Within r2SCAN meta-GGA, the 193Ir Mössbauer spectrum of Sr3Ir2Sn4 (space group C2/m) is found to have a QS(Ir) of 1.50 mm/s, an iridium electric field gradient (V_zz) of 9.14 ×10²¹ V/m² and a η of the EFG at Ir of 0.63. Ag2GeS3 (space group Cmc21) (on the r2SCAN structure) was studied in G0W0@r2SCAN, plus r2SCAN's shift by spin-orbit coupling, where its calculated minimum vertical gap between the valence and conduction bands equals 1.95 eV. When it is measured, the smallest direct gap is 2.13 eV (powder, UV-vis diffuse reflectance). Zr(PO₄)F (space group C2/c, monoclinic) was studied in r2SCAN meta-GGA, where its 1D u_rms(Zr) at 298 K equals 0.078 Å, its 1D u_rms(P) at 298 K equals 0.080 Å, its 1D u_rms(O) at 298 K equals 0.108 Å and its 1D u_rms(F) at 298 K equals 0.113 Å. A Nb-on-Hf substitution in MgHf₂O₅ (space group Cmcm, orthorhombic) was studied in r2SCAN with HSE06 band edges, where its zero-phonon transition energy for hole capture by the q = 0 defect equals 4.31 eV, its lattice relaxation energy for hole capture by the 0 charge state equals 1.10 eV, its avg. phonon energy (h⁺ capture at q = 0) equals 78 meV, its lower bound on the Huang–Rhys factor S for hole capture in charge state 0 equals 14.2, its classical activation barrier to radiationless hole capture at a centre of charge 0 equals 2.35 eV and its luminescence peak if a centre of charge 0 captures a hole radiatively equals 3.21 eV. ZrAu₂Zn₆ (space group C2/m, monoclinic) was studied in r2SCAN meta-GGA, where its size of the Au NMR quadrupolar coupling C_Q equals 175 MHz and its highest ν_NQR(Au) equals 95.9 MHz. AgCoSe₄ (space group P2/m, monoclinic) was studied in r2SCAN meta-GGA, where its visible transmittance T_vis at a film thickness of 10 nm equals 32 %. Cu3MnS4 (space group I-42m) was studied in r2SCAN with spin–orbit coupling, where its S orbital magnetic moment (spin quantization axis along c) equals -0.003 Bohr magnetons and its S orbital moment for magnetization along the a axis equals -0.003 Bohr magnetons. V₂RhPd (space group P4/mmm, tetragonal) was studied in r2SCAN with spin–orbit coupling, where its magnetocrystalline anisotropy constant equals 0.42 MJ/m³ and its magnetic anisotropy ΔE equals 0.072 meV per magnetic atom. Within r2SCAN meta-GGA, Y₃RhIr₂In₂Sn (space group Amm2, orthorhombic) is found to have an iridium electric field gradient (V_zz) of 32.3 ×10²¹ V/m², a η of the EFG at Ir of 0.32, a size of the Ir NMR quadrupolar coupling C_Q of 638 MHz and a highest ν_NQR(Ir) of 324 MHz. Within r2SCAN with spin–orbit coupling, MgVNi₁₄ (space group P4/mmm, tetragonal) is found to have a magnetocrystalline anisotropy constant of 0.39 MJ/m³, a magnetic anisotropy ΔE of 0.032 meV per magnetic atom, a μ₀H_a of 2.0 T, a magnetic hardness parameter of 1.46 and a theoretical maximum energy product of 46 kJ/m³. VFe₃As₄ (space group Pm, monoclinic) was studied in r2SCAN with spin–orbit coupling, where its orbital magnetic moment of vanadium with spins along the b axis equals -0.002 Bohr magnetons and its V orbital magnetic moment (spin quantization axis along [1 0 0.80]) equals -0.007 Bohr magnetons. Within r2SCAN+rVV10 with HSE06 band edges, a P6̄m2 indium monoselenide (0001)/Fd3̄m carbon(110) junction is found to have a valence band step from C to InSe of 1.00 eV and a conduction band step from C to InSe of -3.20 eV.